Calculated properties

With PBE, we obtain for CuPt-ordered GaAs0.5Sb0.5(11-20) (4.2 Å thick) an E_vac − E_VBM of 5.02 eV.
Calculations on the (100) surface of GeSc2Se2Te2 [Imm2] (5.6 Å film) with LDA yield an E_vac − E_VBM of 4.85 eV.
Calculations on a sheet of AsPTe3 with revPBE+D3(BJ) yield an E_vac − E_VBM of 4.41 eV.
With HSE06, we obtain for a nanosheet of GeSb2Se2Te2 [R3m, no. 160] (1 monolayer) (remark: doubtful) an E_vac − E_VBM of 5.31 eV.
Calculations on the (010) surface of Ga3AlAs4 [Cm] (10.2 Å film) with PBEsol yield an E_vac − E_VBM of 5.22 eV.
Calculations on B2NP(11-20) [P3m1, no. 156] (4.3 Å thick) with revPBE yield an E_vac − E_VBM of 5.22 eV.
With LDA, we obtain for lithium tantalate(100) [Cmcm, no. 63] (6.6 Å thick) an E_vac − E_VBM of 8.10 eV.
Calculations on γ-copper(I) chloride(110) (9.6 Å thick) with optB86b-vdW yield an E_vac − E_VBM of 5.41 eV.
Calculations on the (110) surface of zinc-blende ZnS [F-43m] (13.3 Å film) with LDA yield an E_vac − E_VBM of 6.05 eV. Experimentally, it has an ionisation energy of 7.5 eV ((110) face, photoemission).
Calculations on α-sodium aluminate(11-20) [R-3m, no. 166] (8.6 Å thick) with optB86b-vdW yield an E_vac − E_VBM of 5.14 eV.
With HSE06@PBE, we obtain for a nanosheet of rhombohedral bismuth selenide (3-layer) an E_vac − E_VBM of 5.84 eV.
With PBEsol, we obtain for cadmium indium selenide(101) [I-42m, no. 121] (15.9 Å thick) an E_vac − E_VBM of 5.78 eV.
With PBE, we obtain for SnGe2STe2(010) [Cm, no. 8] (4.2 Å thick) an E_vac − E_VBM of 4.86 eV.
Calculations on LiAsSe2(110) [C2/m, no. 12] (5.4 Å thick) with HSE06@PBE yield an E_vac − E_VBM of 5.34 eV.
Calculations on rock-salt lead telluride(110) (9.3 Å thick) with PBE yield an E_vac − E_VBM of 4.79 eV. In experiments on PbTe (Fm-3m), the ionisation energy is 5 eV (sum of gap and electron affinity).
Calculations on a nanosheet of α-tin monoxide (1 monolayer) with PBEsol yield an E_vac − E_VBM of 5.47 eV. As measured, SnO (P4/nmm) has an ionisation energy of 4.65 eV (film, p-type, measured in air, photoelectron spectroscopy in air).
With HSE06, we obtain for KScBr4(010) [Cmmm, no. 65] (21.2 Å thick) an E_vac − E_VBM of 7.59 eV.
Calculations on the (001) facet of moganite (silica) (10.3 Å thick) with LDA yield an E_vac − E_VBM of 7.25 eV. When SiO2 (amorphous) is measured, the ionisation energy is 9.4 eV.
With rev-vdW-DF2, we obtain for a sheet of SrSbSe3 [R-3] (1 layer) an E_vac − E_VBM of 6.15 eV.
With SCAN, we obtain for rock-salt sodium chloride(001) [Fm-3m, no. 225] (11.2 Å thick) an E_vac − E_VBM of 7.07 eV. In experiments on NaCl (Fm-3m), the ionisation energy is 8.54 eV (photoelectric threshold).
With PBE, we obtain for ordered Ge0.75Si0.25(010) [Imm2, no. 44] (19.6 Å film with H-terminated surfaces) an E_vac − E_VBM of 4.16 eV.
With PBE0@PBE, we obtain for a nanosheet of Sn3Ge5S4Se4 [Pm, no. 6] (1 monolayer) (remark: doubtful) an E_vac − E_VBM of 5.36 eV.
Calculations on barium orthostannate(001) [I4/mmm, no. 139] (6.7 Å thick) with PBE yield an E_vac − E_VBM of 3.55 eV.
Calculations on ordered In0.5Ga0.5N(11-20) [P3m1, no. 156] (8.4 Å thick) with PBEsol yield an E_vac − E_VBM of 5.46 eV.
With rev-vdW-DF2, we obtain for a nanosheet of bulk Janus 3R-MoSSe (1 monolayer) (remark: doubtful) an E_vac − E_VBM of 5.29 eV.
Calculations on BC8 germanium(110) (4.9 Å film with H-terminated surfaces) with PBEsol yield an E_vac − E_VBM of 4.83 eV.
With r2SCAN, we obtain for beta-manganese pyrovanadate(110) [C2/m, no. 12] (15.3 Å thick) an E_vac − E_VBM of 5.81 eV. Measurements on Mn2V2O7 (phase not stated) find an ionisation energy of 5.5 eV (film, n-type, undoped, UPS).
With PBE, we obtain for Ga2AlAs3(100) [I-4m2, no. 119] (10.2 Å thick) an E_vac − E_VBM of 5.06 eV.
Calculations on CdSb-type zinc monoarsenide(001) (3.8 Å thick) with PBE yield an E_vac − E_VBM of 4.66 eV.
Calculations on a nanosheet of ordered In0.5Ga0.5Se [R3m, no. 160] (1 monolayer) with r2SCAN+SOC (remark: doubtful) yield an E_vac − E_VBM of 6.03 eV.
Calculations on mercury(001) [Im-3m, no. 229] (5.7 Å thick) with WC yield an E_vac − E_VBM of 5.08 eV.
Calculations on In3PAs2(100) [I-4m2, no. 119] (8.5 Å thick) with HSE06 yield an E_vac − E_VBM of 5.38 eV.